Task: estimate the DFT (PBEsol) result for rutile tin dioxide (space group No. 136) (at 12 GPa).
Answer: calculated minimum direct band gap 1.434 eV
In experiments on SnO2 (rutile, P42/mnm) at ambient pressure, the band gap is 3.59 eV (direct forbidden).

Q: What does r²SCAN+rVV10 give for rhombohedral ordered Hg$_{0.5}$Zn$_{0.5}$S$_{0.5}$Se$_{0.5}$ (space group No. 160)?
A: The calculated minimum direct band gap is 0.239 eV.

Task: estimate the DFT (PBEsol) result for hexagonal LaYO$_{3}$ (lanthanum yttrium oxide) (space group No. 187).
Answer: calculated minimum direct band gap 2.091 eV

Q: What does GW (G₀W₀@PBE) give for rhombohedral Ba1 Hg1 O2 (space group No. 166) (-1.5% biaxial strain in the (0001) plane)?
A: The calculated minimum direct band gap is 4.465 eV.

Q: What does HSE06 hybrid DFT give for Sr2NCl (space group R-3m)?
A: The calculated minimum direct band gap is 2.880 eV.

Q: What does WC give for cubic barium fluoride (space group No. 225)?
A: The calculated minimum direct band gap is 7.034 eV.
Measurements on it find a smallest direct gap of 11.0 eV (fluorite, single crystal, Γ15-Γ1 interband transition, above exciton peak, reflection spectra).

Task: estimate the GW (G₀W₀@PBE) result for rock-salt barium sulfide (-2% biaxial strain in the (001) plane).
Answer: calculated minimum direct band gap 3.479 eV
In experiments on unstrained BaS (NaCl type, Fm-3m), the smallest direct gap is 3.94 eV (single crystal, 2 K, direct gap at X point).

Q: What does r²SCAN+D3(BJ) give for cubic perovskite barium stannate (at 5 GPa)?
A: The calculated minimum direct band gap is 2.482 eV.
As measured, BaSnO3 (cubic perovskite, Pm-3m) at ambient pressure has a smallest direct gap of 3.5 eV (approximate).

Task: estimate the r2SCAN meta-GGA result for zinc-blende boron nitride (-3% uniaxial strain along [110]).
Answer: calculated minimum direct band gap 9.014 eV
In the lab, BN (hexagonal (h-BN), P63/mmc) shows a smallest direct gap of 6.45 eV (film, doped, 300 K, photocurrent excitation spectroscopy).

Q: What does GW (G₀W₀@PBE) give for GeSi3 (space group P3m1) (-1.5% uniaxial strain along [0001], other dimensions held)?
A: The calculated minimum direct band gap is 1.113 eV.

Task: estimate the WC result for antifluorite rubidium selenide.
Answer: calculated minimum direct band gap 2.265 eV

Task: estimate the PBEsol+D3 result for tetragonal zinc fluoride (+3% biaxial strain in the (001) plane, other dimensions held).
Answer: calculated minimum direct band gap 3.869 eV
Measurements on unstrained ZnF2 (P42/mnm) find a band gap of 7.0 eV.

Task: estimate the HSE06@PBE result for tetragonal Al2 As3 B1 (space group No. 119) (on the lattice of Al2BP3).
Answer: calculated minimum direct band gap 1.470 eV

Q: What does revPBE give for trigonal Al1 Ba1 Ge1 H1 (space group No. 156)?
A: The calculated minimum direct band gap is 1.177 eV.

Task: estimate the HSE06 hybrid DFT result for CaF2 (space group Fm-3m) (-1.5% biaxial strain in the (001) plane, other dimensions held).
Answer: calculated minimum direct band gap 9.914 eV
As measured, unstrained CaF2 (fluorite, Fm-3m) has a smallest direct gap of 11.7 eV (single crystal, Γ15-Γ1 interband transition, above exciton peak, reflection spectra).

Q: What does B3LYP give for zinc-blende AlAs (space group F-43m) (+1% biaxial strain in the (111) plane)?
A: The calculated minimum direct band gap is 3.201 eV.
Experimentally, unstrained AlAs (zincblende, F-43m) has a smallest direct gap of 3.03 eV (300 K, excitonic gap, high impurity content, photoluminescence).